First-principles data

formula & symmetry & case & functional & remark & result & experiment \\
\hline
Bi4SeTe5 & - & atomically thin sheet, +2% uniaxial strain along a shortest lattice vector, other dimensions held & PBE & doubtful & hole effective mass (harmonic mean over directions) 0.731 m0 & - \\
MoS2 & - & sheet, +1.6% uniaxial strain in its plane, at right angles to a shortest lattice vector & PBE & - & energy difference ΔE with respect to the unstrained lattice 2.597 meV per atom; uniaxial stress (tension positive) 1.889 N/m & - \\
GeSiCSn & P3m1, No. 156 & - & rSCAN & - & density of electronic states g(E) within roughly 0.2 eV on either side of the Fermi level 0.041 states/eV per atom & - \\
zinc-blende aluminum phosphide & F-43m, No. 216 & +0.5% biaxial strain in the (110) plane & PBEsol & - & ρ 2.335 g/cm^3; ⟨dNN⟩ 2.372 Å; smallest first-neighbour distance of phosphorus 2.372 Å; longest P bond length in the first coordination shell 2.377 Å; ε⊥ (normal to the (110) plane) -0.324 % & unstrained AlP (zincblende, F-43m): density = 2.42 g/cm³ (298 K) \\
Zn2SSe & P3m1, No. 156 & P3m1 order with 12% unlike pairs & PBEsol & - & E_f -0.73 eV per atom & - \\
Zr2CaSrO6 & P4/mmm, No. 123 & - & HSE06@PBE & - & computed band-gap energy 5.21 eV & - \\
ReMo2NbS8 & Imm2, No. 44 & - & PET-MAD-S 1.6+D3(BJ) (machine-learned potential) & - & V/N 18.1 Å³/atom & - \\
Ga2AgAs2 & Cmmm, No. 65 & - & r2SCAN & doubtful: the k-mesh, or the interpolation on it, may be too coarse & density of electronic states g(E) within roughly 0.2 eV on either side of the Fermi level 0.393 states/eV per atom & - \\
Ni3Fe & R-3m & at 6 GPa & PBEsol & - & length of lattice vector a 2.436 Å; c 23.99 Å; ρ 9.376 g/cm^3; ⟨dNN⟩ 2.436 Å; smallest first-neighbour distance of iron 2.436 Å; longest Fe bond length in the first coordination shell 2.443 Å & - \\
MoZrS4 & P-6m2, No. 187 & - & GFN1-xTB (tight binding) & doubtful: it relaxed to a cell whose proportions differ from the given one's by over 8% & lowest zone-centre optic mode frequency (negative when imaginary) 25.15 cm^-1 & - \\
Fe3Co & P4/mmm, No. 123 & - & PW91 & - & net magnetization 2.23 μB/atom & Fe3Co (phase not stated): saturation moment per atom = 2.5 μB (approximate peak value of Fe-Co alloys near this composition) \\
FeAl & Pm-3m & +2% uniaxial strain along [001] & PBEsol & - & density of electronic states g(E) within roughly 0.2 eV on either side of the Fermi level 1.085 states/eV per atom; mean Fermi velocity ⟨vF⟩ 3.132 10⁵ m/s; electron spin polarization in an energy window around EF -73.33 %; maximum site-projected spin moment 0.737 Bohr magnetons; energy difference ΔE with respect to the unstrained lattice 2.680 meV per atom; uniaxial stress (+ tensile, − compressive) 3.548 GPa & unstrained FeAl (Pm-3m): ordered moment = 0 μB (for Fe) \\
Cr2Zr3HfN6 & P-3m1, No. 164 & - & PBE & - & density of electronic states g(E) within roughly 0.4 eV on either side of the Fermi level 0.356 states/eV per atom; electron spin polarization in an energy window around EF 23.83 %; maximum site-projected spin moment 2.425 Bohr magnetons & - \\
V4Tl2O9 & C2/m, No. 12 & - & PBE+U & - & V/N 14.2 Å³/atom & - \\
W4S5Se3 & Cm, No. 8 & +3% biaxial strain in the (100) plane, other dimensions held & PBE+D3(BJ) & - & ⟨dNN⟩ 2.460 Å; smallest first-neighbour distance of tungsten 2.426 Å; longest W bond length in the first coordination shell 2.560 Å & - \\
Ta2LuAlO8 & P2, No. 3 & - & HSE06 & - & computed minimum direct band gap 5.497 eV & - \\
TaBiO2Se2 & Cmmm, No. 65 & - & MACE-MPA-0 (machine-learned potential) & - & K0 88 GPa & - \\
HfTaNbSi6 & P2 & - & PW91 & - & density of electronic states g(E) within roughly 0.2 eV on either side of the Fermi level 0.220 states/eV per atom & - \\
half-Heusler BiCoZr & - & -1.5% uniaxial strain along [001] & PBE & - & energy difference ΔE with respect to the unstrained lattice 3.159 meV per atom; uniaxial stress (+ tensile, − compressive) -3.329 GPa & - \\
GdSeS & P4/nmm, No. 129 & - & PBE & - & length of lattice vector a 4.002 Å; c 8.223 Å; ρ 6.764 g/cm^3; ⟨dNN⟩ 2.828 Å; smallest first-neighbour distance of sulfur 2.827 Å; longest S bond length in the first coordination shell 2.903 Å & - \\
L10 FePt & P4/mmm & - & PW91 & - & density of electronic states g(E) within roughly 0.2 eV on either side of the Fermi level 0.630 states/eV per atom; mean Fermi velocity ⟨vF⟩ 5.259 10⁵ m/s; electron spin polarization in an energy window around EF -35.14 %; maximum site-projected spin moment 2.881 Bohr magnetons & ordered moment = 2.8 μB (for Fe, by neutron diffraction, on a bulk sample) \\
Cd3MgSe4 & Amm2, No. 38 & +3% uniaxial strain along [100] & r2SCAN & - & V/N 28.5 Å³/atom & - \\
ScCsTl2F6 & I4/m, No. 87 & at 2 GPa & r2SCAN & doubtful & hole effective mass (harmonic mean over directions) 2.076 m0 & - \\
Y2GaN3 & P3m1 & - & SCAN & - & computed minimum direct band gap 1.828 eV & - \\